## Rb2PtC4N4 (C2/c, no. 15), boron atom occupying a carbon lattice site (BC) (site 2 of 2), 1 in 16
r2SCAN+D3(BJ) results
net spin magnetic moment per cell: 1 μ_B
maximum atom-resolved spin moment: 0.382 μ_B

## Ta3Al2C (P4132), F substituting for C, 1 in 4
N12 results
theoretical occupied-unoccupied gap: 0.000 eV

## intermetallic Pt2CuZn (I4/mmm, no. 139)
HISS results
density of states N(E) averaged over approximately E_F ± 0.4 eV: 0.248 states/eV per atom

## Hg3Zn5SSe7 (Pm, no. 6)
r2SCAN meta-GGA results
unit-cell parameter a: 8.250 angstrom
lattice parameter b: 4.101 angstrom
c: 12.36 angstrom

## Zr2Cu2GeSiP2 (P-4m2, no. 115), neutral zirconium interstitial (Zr_i), 32-atom cell
r2SCAN meta-GGA results
density of states N(E) averaged over approximately E_F ± 0.4 eV: 0.264 states/eV per atom

## Ti6VMoC4 (R3m), neutral C vacancy (next to 1 Mo, 4 Ti and 1 V), 24-atom cell, from the pure elements
r2SCAN+SOC results
remark: doubtful: it includes the strain energy of another functional's geometry
defect formation energy: 2.70 eV

## YbAl2Si2 (ytterbium aluminum silicide) (P-3m1, no. 164), neutral aluminum vacancy (VAl), 30-atom cell
r2SCAN meta-GGA results
avg. 1NN radial relaxation around the defect (+ outward, − inward): -0.001 angstrom
largest displacement of a host atom: 0.108 angstrom

## BeO (beryllium oxide) (Pm-3n, no. 223), neutral beryllium vacancy (VBe), 48-atom cell
PBEsol+D3(BJ) results
theoretical largest spacing between adjacent energy levels near the Fermi level: 4.586 eV
theoretical occupied-unoccupied gap: 0.354 eV
expt.: undoped BeO (wurtzite, P63mc): band gap 10.6 eV